Calculated properties

Formula	Symmetry	System	Functional	Volume [Å³/atom]	measured
orthorhombic AlKO2	-	-0.8% equibiaxial strain in (001)	r²SCAN+rVV10	13.9	unstrained AlKO2 (Pbca): volume = 14.35 Å³/atom (300 K, diffraction)
TiBaS3	#221	-	DFT-HSE06	22.0	TiBaS3 (P63/mmc): volume = 22.92 Å³/atom (diffraction)
PbGe3Si14C2	#6	-2% equibiaxial strain in (100)	N12	18.3	-
Sn2Sb2Te3S2	#8	-3% equibiaxial strain in (100)	DFT-PBEsol	28.1	-
Sr2As2O2S3	#12	-	DFT-r2SCAN	20.4	-
hcp Co	#194	-	DFT-r2SCAN	10.6	volume = 11.07 Å³/atom (diffraction)
Pd3V	#221	+4.5% [001] uniaxial strain	BEEF-vdW	15.4	unstrained Pd3V (I4/mmm): volume = 14.34 Å³/atom (diffraction)
C12H14N2O2Te4	#14	-	HSE06+D3	13.3	-
Bi3Cd4Rb	#123	-	DFT-r2SCAN	33.4	-
Zn8Zr3Hf	#156	-	DFT-PBEsol	16.0	-
VNbB2	#11	P21/m ordered phase, 40% dissimilar pairs	PET-OMat-S (machine-learned potential)	10.4	-
Fe3B	#121	+3% equibiaxial strain in (001)	DFT-PBEsol	9.6	-